DFT results

compound & space group & case & method & remark & result & experiment \\
\hline
In2Ga2Al2SbN5 & C2, No. 5 & - & r²SCAN & - & ⟨d⟩ from the Sb site to its 4 NNs 2.515 Å & - \\
Pd2PtCd2O8 & C2/m, No. 12 & - & r²SCAN & - & ⟨d⟩ from the Cd site to its 5 NNs 2.292 Å & - \\
IrGe2 & Fm-3m, No. 225 & - & vdW-DF2 & - & volume 19.7 Å³/atom & - \\
ZrMo2SiC4 & P3m1, No. 156 & - & HSE12s & - & DOS near E_F (about ±0.2 eV) 0.253 states/eV per atom & - \\
TiWAlC & P-6m2, No. 187 & - & GGA-PBEsol & - & calculated energy band gap 0.00 eV & - \\
Ta3WS6 & R3, No. 146 & under uniaxial strain of +1.6% in the [11-20] direction & MS-PBEl & - & DOS near E_F (about ±0.2 eV) 0.516 states/eV per atom & - \\
BiNbO4 & Cmc21, No. 36 & under uniaxial strain of +1% in the [100] direction & r²SCAN & - & electron effective mass m* 0.89 m_e & - \\
CaB4O7 & Cmcm, No. 63 & (001) plane strained biaxially by +3.6%, remaining dimensions unchanged & GGA-PBEsol & - & direction-averaged hole mass m_h (harmonic mean) 2.794 m_e; strain energy 27.89 meV/atom; direction-averaged in-plane stress σ_ip (positive for tension) 13.84 GPa & - \\
Ag2CuIn & P4/mmm & - & MACE-MPA-0 (machine-learned potential) & without LO-TO splitting & ω_max(Γ) 152 1/cm & - \\
ZrAuIn & P-42m & - & GGA-PBEsol & - & volume 22.7 Å³/atom & - \\
PuSi & Fm-3m, No. 225 & - & GAM & not the ground state & total magnetic moment per atom 2.86 Bohr magnetons per atom & PuSi (Pnma): saturation moment per atom 0.165 μB (saturation magnetisation) \\
Sb3Al5N7P & P3m1, No. 156 & - & r²SCAN & - & volume 14.1 Å³/atom & - \\
Y3Mg4Al2 & C2/m, No. 12 & - & DFT-LDA & - & lowest optical-branch frequency at the BZ center (negative for an imaginary mode) 69.05 1/cm & - \\
Li2Ge2Se3 & C2/m & - & r²SCAN & - & E_form -0.65 eV atom⁻¹ & - \\
Zr2NiSbP & P63/mmc, No. 194 & biaxially strained by +3.6% in the (0001) plane & v2-sregTM & - & calculated energy band gap 0.00 eV & - \\
CoPd4Ga5 & P4/mmm, No. 123 & at the lattice parameters of CoPd4Al5 & r²SCAN & - & total magnetic moment per atom 0.10 Bohr magnetons per atom & - \\